First-principles data

| Formula | Space group | System | Method | Remark | Result | measured |
|---|---|---|---|---|---|---|
| brucite (MgH₂O₂) | - | - | rev-vdW-DF2 | - | conduction-band effective mass 0.44 mₑ | - |
| trigonal PbZnSSe | P3m1 | - | DFT-LDA | - | orientationally averaged effective hole mass (harmonic average) 0.637 mₑ | - |
| tetragonal CaFeCO₂ | P4/mmm | - | rev-vdW-DF2 | - | average DOS within approximately ±0.2 eV of the Fermi level 0.394 states/eV per atom; spin polarization around the Fermi energy -8.10 %; largest single-site spin moment (m_max) 1.756 μB | - |
| tetragonal Ni₄AgCuSn₂ | P4/mmm | - | DFT (PBEsol) | - | V/N 13.5 Å3/atom | - |
| rhombohedral ordered MgSn₀.₅Si₀.₅O₃ | R3 | - | DFT (PBEsol) | - | bulk modulus K 166 GPa | - |
| trigonal ZnSiN₂ | P3m1 | - | AM05 | - | E_form -0.73 eV/atom | - |
| cubic Mg₃Sb₂ | Pn3̄m | - | DFT (PBE) | - | calculated density 3.538 g/cc; average nearest-neighbor distance 2.889 Å; lattice parameter a 6.672 Å; ⟨d⟩ from the Sb site to its 6 NNs 2.889 Å | Mg3Sb2 (hexagonal, P-3m1): density = 3.99 g/cm³ (298 K) |
| hexagonal WN | P6₃/mmc | - | DFT (PBEsol) | - | V/N 10.0 Å3/atom | WN (P-6m2): volume = 10.23 Å³/atom (diffraction) |
| rosiaite-type PbSb₂O₆ | - | +0.8% biaxial strain in the (10-10) plane | PET-OMat-S (machine-learned potential) | - | E_strained − E_unstrained 0.905 meV/atom; mean biaxial stress (tension positive) 1.180 GPa | - |
| GaAl7As4Sb4 | Cm | +1.5% biaxial strain in the (100) plane | MS2 | - | orientationally averaged effective hole mass (harmonic average) 0.246 mₑ | - |
| rhombohedral ordered Ge₀.₅Si₁.₅C₃ | R3m | at 0.5 GPa | rev-vdW-DF2 | doubtful | average DOS within approximately ±0.2 eV of the Fermi level 0.172 states/eV per atom | - |
| hexagonal In₂NP | P6̄m2 | - | r2SCAN meta-GGA | doubtful: it includes the strain energy of another functional's geometry | E_form 0.49 eV/atom | - |
| tetragonal KLaSn₂O₆ | P4/mmm | - | CHGNet 0.3.0 (machine-learned potential) | - | V/N 13.9 Å3/atom | - |
| rhombohedral ordered Sn₀.₂₅Si₀.₂₅Ge₀.₅ | R3m | +1.2% uniaxial strain along [0001] | DFT (PBEsol) | - | average DOS within approximately ±0.2 eV of the Fermi level 0.071 states/eV per atom; E_strained − E_unstrained 1.487 meV/atom; uniaxial stress σ (positive in tension) 1.463 GPa | - |
| orthorhombic Fe₃Co₆InAl₂ | Immm | -3.6% biaxial strain in the (001) plane, other dimensions held | DFT (PBEsol) | doubtful | E_strained − E_unstrained 52.02 meV/atom | - |
| orthorhombic ordered Ba₀.₅Ca₀.₅TiO₃ | Amm2 | -1% biaxial strain in the (001) plane | TASK | - | conduction-band effective mass 0.85 mₑ | - |